DFT results

At the DFT-PBE level, tetragonal YScN2(110) surface (P4/mmm, No. 123) (slab thickness = 7.1 Å) shows an ionization potential of 3.15 eV.

According to DFT-PBE, cubic CoSe2(001) surface (Pa-3, No. 205) (slab thickness = 5.8 Å) has an ionization potential of 4.89 eV.

According to HSE06@PBE, a free-standing 2D crystal of orthorhombic GeS (Pnma, No. 62) (1 layer thick) has an ionization potential of 5.32 eV. Experimentally, GeS (orthorhombic layered, Pnma) has an ionisation energy of 5.74 eV (XPS).

According to r2SCAN+D3(BJ), ilmenite LiNbO3(10-11) surface (slab thickness = 8.7 Å) has an ionization potential of 7.62 eV.

At the DFT (LDA) level, monoclinic ordered Sb2S1.5Te1.5(010) surface (C2/m, No. 12) (slab thickness = 8.2 Å) shows an ionization potential of 5.07 eV.

According to DFT-PBE, cuprite-type Ag2O(111) surface (slab thickness = 8.3 Å) has an ionization potential of 5.15 eV.

At the DFT-PBEsol level, monoclinic AlIn5As6(010) surface (Cm, No. 8) (slab thickness = 12.8 Å) shows an ionization potential of 4.94 eV.

According to LAK, a free-standing 2D crystal of GeBiSbTe3Se has an ionization potential of 5.12 eV.

According to DFT-PBE, rhombohedral ordered Ga0.4Al0.6P0.4As0.6(11-20) surface (R3m, No. 160) (slab thickness = 4.0 Å) has an ionization potential of 5.70 eV.

At the DFT-PBE level, a sheet of GeSe2 shows an ionization potential of 4.92 eV.

At the HSE06@PBE level, the (11-20) surface of AlBN2 (R3m) (8.6 Å film) shows an ionization potential of 5.98 eV.

According to DFT-r2SCAN, a free-standing 2D crystal of monoclinic WTeS (C2/m, No. 12) (2 layers thick) has an ionization potential of 4.81 eV.